orthorhombic Au$_4$Pb$_3$ (Cmcm); r2SCAN; volume: 23.6 Å³ per atom
tetragonal CuHg$_2$BS$_4$ (I$\bar{4}$); r2SCAN; volume: 19.2 Å³ per atom
Y2SiTe (I41/amd); r2SCAN+rVV10; volume: 27.2 Å³ per atom
rhombohedral KYO$_2$ (R$\bar{3}$m); r2SCAN; volume: 16.0 Å³ per atom
monoclinic HgZn$_2$Te$_3$ (Cc); r2SCAN+rVV10; volume: 30.1 Å³ per atom
orthorhombic InSbS (Pnma); rev-vdW-DF2; volume: 28.5 Å³ per atom
trigonal potassium hexafluorotitanate(IV) (P$\bar{3}$m1); HSE06; volume: 15.1 Å³ per atom; vs measured: volume 14.63 Å³/atom (diffraction)
tetragonal CeRhAl$_4$Si$_2$ (P4/mmm); r2SCAN; volume: 17.8 Å³ per atom
hexagonal LaIr (P6$_3$/mmc); optB86b-vdW; volume: 24.8 Å³ per atom
orthorhombic copper germanium telluride (Imm2); r2SCAN; volume: 26.8 Å³ per atom
rhombohedral V$_7$Mo (R$\bar{3}$m); r2SCAN; volume: 13.6 Å³ per atom
AgSn2Te3 (P-3m1); r2SCAN; volume: 29.2 Å³ per atom
tetragonal Cu$_2$MgSiS$_4$ (I$\bar{4}$2m); r2SCAN+rVV10; volume: 18.4 Å³ per atom; vs measured: Cu2MgSiS4 (Pmn21): volume 18.83 Å³/atom (293 K, diffraction)
Pt2AuZn4 (Cmmm); r2SCAN; volume: 15.8 Å³ per atom
orthorhombic Ba$_2$ZnSe$_3$ (Pnma); r2SCAN+rVV10; volume: 29.6 Å³ per atom
cubic LaPt$_4$In (F$\bar{4}$3m); r2SCAN; volume: 19.1 Å³ per atom